Simulation summary

La4MgMn4I (P4/m)
functional: DFT-PBE
largest atomic moment: 3.19 μB
magnetisation: 0.51 T
size of the spin polarisation at Fermi level: 44 %
lead of parallel spins over the best other order: 37 meV per magnetic atom

CuBS2 (Pna2_1, #33)
functional: DFT-HSE06
computed least direct gap: 3.50 eV
measured: CuBS2 (I-42d): band gap = 3.61 eV (powder, UV-Vis diffuse reflectance)